Calculated properties

formula; symmetry; system; theory; remark; result; expt.
Cd2SSe; I4_1/amd; under biaxial strain of -1.5% in the (001) plane; HISS; -; "calculated smallest direct gap 2.000 eV; energy relative to the unstrained cell 4.447 meV/atom; mean in-plane stress, positive in tension -2.297 GPa"; -
Sr2NaLaIr; P4/mmm; -; PET-MAD-S 1.6 (machine-learned potential); -; bulk modulus 32 GPa; -
BaMgAu2Sn; I-4m2; -; HSE06; -; bulk modulus 58 GPa; -
Ba2Cd2In; Immm; -; LDA; doubtful: it includes the strain energy of another functional's geometry; formation energy -0.34 eV/atom; -
HfNb2Pt; P42/mmc; on the lattice of TiNb2Pt; PBEsol+DMFT; -; "largest lasting moment of a d shell in the paramagnet 0.104 μB; largest instantaneous moment of a d shell 1.730 μB; mass enhancement of the quasiparticles 1.079"; -
Cd4SSe3; Pm; under biaxial strain of -1.6% in the (001) plane; LDA; -; volume 26.1 Å³/atom; -
BaAg2SiS3Se; P1; -; PET-OMAD-S (machine-learned potential); -; formation energy -0.88 eV/atom; -
Cd4ZnS4Se; R3m; under biaxial strain of +3.6% in the (0001) plane; r2SCAN; -; strain normal to the (0001) plane -2.942 %; -
W2MoGeC4; P3m1; +1% biaxial strain in the (11-20) plane; PET-OMat-S (machine-learned potential); -; volume 12.9 Å³/atom; -
In2Al3As2Sb3; R3m; -; LDA; -; lowest optical phonon at the zone centre (negative if imaginary) 34.40 cm⁻¹; -
Hf4AlPC2; P-6m2; on the lattice of Hf4InPC2; r2SCAN; -; density of states within about 0.2 eV of the Fermi level 0.371 states/eV per atom; -
Au2CrO2; P-3m1; using the Ag2CrO2 cell parameters; PBEsol; doubtful; density of states within about 0.2 eV of the Fermi level 0.465 states/eV per atom; -
K4Pb2BiSb3; Cm; -; vdW-DF2; -; volume 45.6 Å³/atom; -
InSbS3; Cmc21; -; HSE06+D3(BJ); -; lowest optical phonon at the zone centre (negative if imaginary) 34.62 cm⁻¹; -
CaCoMnGe2; I-4m2; under biaxial strain of +1.5% in the (001) plane, other dimensions fixed; PBEsol; -; net magnetic moment 0.45 μB/atom; -
CaRu2S4O2; C2; -; MACE-MPA-0 (machine-learned potential); without LO-TO splitting; highest zone-center phonon frequency 469 cm-1; -
BeO; P6_3/m; -; r2SCAN; -; "density 2.558 g/cm³; mean distance to the nearest neighbour 1.577 Å; lattice constant a 6.398 Å; lattice constant c 2.748 Å; shortest distance from Be to another atom 1.577 Å"; BeO (P63mc): density 3.03 g/cm³ (293 K)
LiH; R3m; under biaxial strain of -1.5% in the (0001) plane; r2SCAN+D4; -; "lowest optical phonon at the zone centre (negative if imaginary) 220.7 cm⁻¹; mean electronic relative permittivity 3.781; long-wavelength refractive index (mean over directions) 1.945; birefringence (extraordinary less ordinary index) 0.026"; unstrained LiH (Fm-3m): electronic permittivity 3.61, refractive index 1.9 (prism indices at 436-589 nm extrapolated to infinite wavelength)
Zr3Pt3GeSi2; Imm2; -; GLLB-SC; -; hole mass (harmonic mean over directions) 0.435 m_e; -
Lu2Hf2O7 pyrochlore; -; -; PBEsol; -; calculated smallest direct gap 2.479 eV; -
La2CuNiSb2; P-6m2; -; LDA; -; density of states within about 0.2 eV of the Fermi level 0.888 states/eV per atom; -
CoNiAgIr; Pmm2; using the CoNiAgCu cell parameters; MS-B86bl; -; calculated band gap 0.00 eV; -
TiSiC2; R3m; [0001] axis strained uniaxially by -1%; r2SCAN; -; "energy relative to the unstrained cell 1.314 meV/atom; uniaxial stress, positive in tension -3.471 GPa"; -
In4AlPSb4; R3m; -; PBEsol; -; lowest optical phonon at the zone centre (negative if imaginary) 25.70 cm⁻¹; -